DFT results

HSE gives Ga2Se2S in Cm, monoclinic a calculated band gap of 1.6 eV.
PET-OMAD-S (machine-learned potential) predicts that TiTa2Nb2 in C2/m (remark: without LO-TO splitting) has a highest zone-center phonon of 188 cm-1.
r²SCAN predicts that HfTaIn4 in P4/mmm, tetragonal has a lattice constant a of 3.026 Å, a lattice constant c of 7.307 Å, a density of 10.16 g/cm³, a mean distance to the nearest neighbour of 2.916 Å, a mean distance from Hf to its 12 nearest neighbours of 3.065 Å and a mean distance from Ta to its 12 nearest neighbours of 3.065 Å.
In the lab, MnCo2Ge (Fm-3m) shows an ordered moment of 3.61 μB (for Mn, spin moment, neutron scattering). HSE gives Heusler MnCo2Ge a density of states within about 0.2 eV of the Fermi level of 0.480 states/eV per atom, a spin polarisation near the Fermi level of -30.94 % and a largest spin moment on one atom of 3.660 μB.
DD-r2SCANH gives Sc2AlGaN4 in C2/m, monoclinic (+1.2% (001) biaxial strain) a calculated band gap of 2.5 eV.
r²SCAN gives Mg3SnTe4 in R-3m, rhombohedral (remark: without LO-TO splitting) a highest zone-center phonon of 266 cm-1.
r2SCAN+D3(BJ) predicts that Mg3AsBr3 in Pm, monoclinic (remark: doubtful: it includes the strain energy of another functional's geometry) has a formation energy of -1.4 eV/atom.
GLLB-SC predicts that Mg2CdP2 in P3m1, trigonal has a hole mass (harmonic mean over directions) of 0.398 m_e.
Measurements on Zn2GeO4 (R-3) find a band gap of 4.68 eV. r²SCAN gives Zn2GeO4 in Imma a calculated band gap of 1.8 eV.
HSE gives ordered Zr0.5Hf0.5V2 in F-43m, cubic (remark: without LO-TO splitting) a highest zone-center phonon of 169 cm-1.
Experiment gives InN (F-43m) a highest zone-centre phonon of 457 cm⁻¹ (film, Raman scattering). optB88-vdW predicts that B1 InN (-2.4% (110) biaxial strain) (remark: without LO-TO splitting) has a highest zone-center phonon of 325 cm-1.
optPBE-vdW predicts that ScPt2Ni in P4/mmm, tetragonal has an elastic constant C12 of 139.3 GPa, an elastic constant C13 of 135.8 GPa, an elastic constant C33 of 254.8 GPa, an elastic constant C44 of 96.68 GPa, a largest spin moment on one atom of 0.373 μB and a Poisson's ratio (Hill average) of 0.298.
r²SCAN gives ordered Mg0.25Zn0.75Te in Amm2, orthorhombic (remark: without LO-TO splitting) a highest zone-center phonon of 281 cm-1.
PET-OMat-S (machine-learned potential) predicts that In2PdNi in P4/mmm, tetragonal has a shear modulus (Hill average) of 33.60 GPa, a Young's modulus (Hill average) of 91.44 GPa, an elastic constant C11 of 166.8 GPa, an elastic constant C12 of 63.15 GPa, an elastic constant C13 of 98.17 GPa and an elastic constant C33 of 133.1 GPa.
LDA gives In4SSeTe4 in Pm, monoclinic a volume of 27 Å³/atom.
r2SCAN+rVV10 gives Ag2HfBr6 in P-31m, trigonal a volume of 29 Å³/atom.
HSE predicts that Mg2Cd2HgTe5 in R3m, rhombohedral has a calculated smallest direct gap of 1.290 eV.
GGA-PBEsol predicts that Cu3Al in I4/mmm, tetragonal has a resistivity from phonons at 300 K (in the basal plane) of 4.280 μΩ cm, a resistivity from phonons at 300 K (along c) of 4.841 μΩ cm, an electron-phonon coupling constant λ of 0.278 and an electrons' mean free path at 300 K of 17.39 nm.
r²SCAN gives NbS in P-6m2, hexagonal a density of states within about 0.2 eV of the Fermi level of 0.606 states/eV per atom and a mean Fermi velocity of 5.712 10⁵ m/s.
r2SCAN+SOC predicts that Nb2Si in I4/mcm, tetragonal has a density of states within about 0.2 eV of the Fermi level of 0.629 states/eV per atom.
GGA-PBEsol predicts that W2Nb2Si3Ge in Pm, monoclinic has a volume of 15 Å³/atom.
SevenNet-0 (machine-learned potential) predicts that Sr3Y2O6 in I4/mmm (remark: without LO-TO splitting) has a highest zone-center phonon of 584 cm-1.
As measured, MgTe (P63mc) at ambient pressure has a volume of 33.00 Å³/atom (diffraction). HSE predicts that wurtzite MgTe in P63mc, hexagonal (under 1 GPa pressure) has a volume of 33 Å³/atom.
r²SCAN predicts that BaPtGa in P63/mmc, hexagonal has a resistivity from phonons at 300 K (in the basal plane) of 34.98 μΩ cm, a resistivity from phonons at 300 K (along c) of 74.10 μΩ cm, an electron-phonon coupling constant λ of 0.645 and an electrons' mean free path at 300 K of 3.741 nm.